Computed values

Crystal  Space group  Case  Theory  Remark  Computed smallest direct gap [eV]  observed
zinc-blende GaSb  F-43m  -  LAK  -  0.728  band gap 0.75 eV (zincblende, 300 K)
2H delafossite GaCuO2(10-10)  -  t_film = 10.5 Å  HSE06+D3(BJ)  -  2.505  bulk GaCuO2 (Pna21): band gap 1.47 eV (powder, diffuse reflectance absorption edge)
monoclinic Al1 As2 Ga1(010)  Cm, monoclinic  t_film = 6.0 Å  HSE06@PBE  -  1.033  -
orthorhombic Ga2 In1 N3(100)  Cmc21, orthorhombic  t_film = 9.9 Å  PBE+D3(BJ)  -  1.294  -
In4GaSb5  R3m  (11-20) surface, 6.8 Å film  PBEsol  doubtful: the gap is so narrow that the bands may be crossed or inverted  0.462  bulk Ga0.2In0.8Sb (alloy, F-43m): band gap 0.23 eV (polycrystal, 300 K, electrical and optical)
α-LiAlO2  R-3m  (11-20) surface, 8.4 Å film  r2SCAN+D4  -  4.162  -
orthorhombic Al1 Ga2 N3(010)  Imm2, orthorhombic  t_film = 4.7 Å  HSE06@PBE  -  3.092  Al1 Ga2 N3 (alloy, P63mc): band gap 4.09 eV (film, photoluminescence peak)
zincblende CdSe(110)  -  t_film = 6.5 Å  PBE0@PBE  -  3.028  bulk CdSe (zincblende, F-43m): band gap 1.7 eV (300 K)
trigonal Cd1 Se2 Zn1(11-20)  P3m1, trigonal  t_film = 10.3 Å  PBEsol+D3(BJ)  -  1.504  bulk Cd1 Se2 Zn1 (alloy, F-43m): band gap 2.1 eV (experimental value quoted from Adachi's 2009 compilation)
GaF3  R-3c  (10-10) surface, 7.2 Å film  PBEsol  -  3.580  bulk GaF3 (rhombohedral, R-3c): band gap 9.6 eV
monoclinic S3 Ti1  P21/m, monoclinic  -  PBE+D3(BJ)  -  0.299  optical gap 1.07 eV (at an unstated temperature, from the photocurrent's spectrum, on interconnected ribbons)
PbCdTe2  R-3m  (11-20) surface, 8.8 Å film  optB86b-vdW  -  1.014  -
orthorhombic tridymite (SiO2)  C2221, orthorhombic  (110) surface plane, t_film = 8.8 Å  LDA  -  2.557  bulk SiO2 (P42/mnm): optical gap 8.75 eV (single crystal, 290 K, optical absorption threshold)
hexagonal CrSi2  -  -  HSE06  -  1.471  smallest direct gap 0.67 eV (optical absorption)
rhombohedral Bi1 S1 Se2 Y1  R3m, rhombohedral  free-standing 2D crystal, 2-layer-thick film  LDA  -  0.634  -
As1 Ga1  -  film, in (10-10) orientation,, ~10 Å thick  PBEsol  -  0.979  -